Calculated properties

## ScTiSnN (P6_3mc)
HSE results
calculated band gap: 0.00 eV

## Y4Sb3P (Cmmm)
HSE results
calculated band gap: 0.00 eV

## Tl5Se2Cl (P4/ncc)
HSE results
calculated band gap: 0.71 eV

## LiAsSe2 (Cc)
r²SCAN results
calculated band gap: 0.92 eV
experimental value: band gap = 1.11 eV (powder)

## BaMn2Fe4O11 (Cc)
HSE results
calculated band gap: 2.47 eV

## Mn3Sb(PO4)4 (Cm)
r2SCAN+U results
calculated band gap: 0.05 eV

## K3TlPu2Se6 (C2/m)
r2SCAN+rVV10 results
calculated band gap: 0.16 eV

## KFeAlH6 (P312)
HSE results
calculated band gap: 3.54 eV

## K4U5O15(TeO3)2 (P-1)
HSE results
calculated band gap: 3.78 eV

## Tl6PoO12 (R-3)
HSE results
calculated band gap: 0.34 eV

## BaInF6 (P2/c)
r²SCAN results
calculated band gap: 1.40 eV

## beta-ferrous sulfate
HSE results
calculated band gap: 4.25 eV

## HgCdSe2 (R3m)
HSE results
calculated band gap: 0.53 eV

## La5GdN6 (P1)
HSE results
calculated band gap: 1.56 eV

## copper(II) hexafluorosilicate (P-1)
HSE results
calculated band gap: 4.80 eV

## (C6H4O2)(C6I2F4) (P-1)
r2SCAN+rVV10 results
calculated band gap: 1.08 eV

## Fe4Co3Ir (P4/mmm)
HSE results
calculated band gap: 0.00 eV

## paraelectric lithium niobate
GW (G₀W₀@r2SCAN) results
calculated band gap: 4.03 eV
experimental value: LiNbO3 (R3c): optical gap = 3.78 eV (single crystal, indirect, non-reduced crystal, optical absorption)

## NaZnPSe4 (I-4)
HSE results
calculated band gap: 2.94 eV

## ScHBrCl (P-6m2)
HSE results
calculated band gap: 3.66 eV

## Ac(CN2)F (P2_1/m)
HSE results
calculated band gap: 4.70 eV

## LiCaI3 (P2_1/m)
HSE results
calculated band gap: 4.76 eV

## AgCuAl2Se4 (I-42m)
HSE results
calculated band gap: 1.75 eV

## K2HfSe3 (Cmcm)
HSE results
calculated band gap: 2.16 eV